Calculated properties

crystal  symmetry  system  functional  remark  result  experiment
K₂SeBr₆ (potassium hexabromoselenate(IV))  Fm3̄m  -1% uniaxial deformation along [110]  PET-OMat-S (machine-learned potential)  -  volume 34.0 Å³/atom  unstrained K2SeBr6 (Fm-3m): volume 30.91 Å³/atom (diffraction)
MnFe2Ni3  P4/mmm  -0.8% biaxial strain in the (001) plane  DFT-LDA  -  magnetic moment 0.93 μB/atom  -
TaWTi6C8  P2/m  -1.5% uniaxial strain along [010]  MACE-MPA-0 (machine-learned potential)  -  energy relative to the unstrained cell 3.596 meV/atom; uniaxial stress, positive in tension -7.512 GPa  -
Y₂GaIn₂As  Amm2  -  DFT (PBE)  -  density of states within about 0.2 eV of the Fermi level 0.364 states/eV per atom  -
ordered In₀.₅Ga₀.₅Sb  P3m1  -  PET-MAD-S 1.6 (machine-learned potential)  without LO-TO splitting  highest zone-center phonon 205 cm-1  -
hexagonal molybdenum(IV) telluride  -  under biaxial strain of +1.5% in the (0001) plane  HSE06@PBE  -  calculated smallest direct gap 1.401 eV  MoTe2 (P63/mmc): smallest direct gap 1.06 eV (roughly, as the A exciton's energy, at an unstated temperature, by spectroscopic ellipsometry, on exfoliated multilayer flakes)
ordered NbAs₀.₅P₀.₅  Cm  -  DFT (PBE)  -  shortest distance from Nb to its first shell of neighbours 2.531 Å; longest distance from Nb to its first shell of neighbours 2.643 Å  -
ThSi₂ (thorium disilicide)  P6/mmm  -  r²SCAN+SOC  -  volume 20.4 Å³/atom  volume 19.35 Å³/atom (diffraction)